DFT results

SSe7Sn3V [Cm, no. 8] / BEEF-vdW / calculated band gap 0.00 eV
AgBaPdZn(11-20) [R3m, no. 160], 9.0 Å thin film / r2SCAN meta-GGA / calculated band gap 0.00 eV
SeY3 [C2/m, no. 12] / GGA-PBEsol / calculated band gap 0.00 eV
B3NbSc(001) [Cmcm, no. 63], 10.9 Å thin film / HSE06 hybrid DFT / calculated band gap 0.00 eV
CuHf3(110) [P4/mmm, no. 123], 11.0 Å thin film / r2SCAN meta-GGA / calculated band gap 0.00 eV
double perovskite Ca2FeOsO6 [P21/c], (010) surface, 5.5 Å film / r2SCAN meta-GGA (remark: doubtful: the run may have ended in a false, metastable or unconverged electronic or spin state) / calculated band gap 0.27 eV; vs experiment: bulk Ca2FeOsO6 (P21/c): band gap = 1.2 eV
Mg4Zn5Zr [P4/mmm, no. 123] / WC / calculated band gap 0.00 eV
Pt2Cu3 [P42/m], (110) surface, 8.2 Å film / r2SCAN meta-GGA / calculated band gap 0.00 eV
Al2PAs [P-6m2], (11-20) surface, 7.3 Å film / HSE06 hybrid DFT / calculated band gap 0.00 eV
Ag5ScY4(110) [P4/mmm, no. 123], 5.0 Å thin film / HSE06 hybrid DFT / calculated band gap 0.00 eV
tetragonal zircon BiVO4 [I41/amd] / r2SCAN meta-GGA / calculated band gap 2.84 eV
PoSn(110) [F-43m, no. 216], 7.6 Å thin film / HSE12 / calculated band gap 0.84 eV
KHoS2 [R-3m], (11-20) surface, 4.0 Å film / HSE06 hybrid DFT (remark: not the ground state) / calculated band gap 3.91 eV
Mn2Co8AlIn5 [P2/m] / HSE06 hybrid DFT / calculated band gap 0.00 eV
ZrTi3Mn2 [P4/mmm] / AM05 / calculated band gap 0.00 eV
ordered K0.5Li0.5TaO3 [R3, no. 146] / r2SCAN50 / calculated band gap 7.56 eV
AlCo2Si, thin (110)-oriented layer, thickness ≈ 8 Å, indices referred to the ordered cell, In substituted for the outermost Al / r2SCAN meta-GGA / calculated band gap 0.00 eV
Al2Ga2Pd3Sr2Zn [I2_12_12_1, no. 24] / r2SCAN+SOC / calculated band gap 0.00 eV
Ag2GaS3 [Cc], (010) surface, 12.0 Å film / HISS / calculated band gap 0.00 eV
BeMgSe2(010) [Cm, no. 8], 5.8 Å thin film / HISS / calculated band gap 3.71 eV
scandium(II) oxide(11-20) [R-3m, no. 166], 9.8 Å thin film / HSE06 hybrid DFT / calculated band gap 0.00 eV
CsLaTe2(11-20) [R3m, no. 160], 9.3 Å thin film / HSE06 hybrid DFT / calculated band gap 2.47 eV
Hf2In5(100) [P4/mbm, no. 127], 15.3 Å thin film / WC / calculated band gap 0.00 eV
In3N2P(100) [Imm2, no. 44], 7.4 Å thin film / HISS / calculated band gap 1.84 eV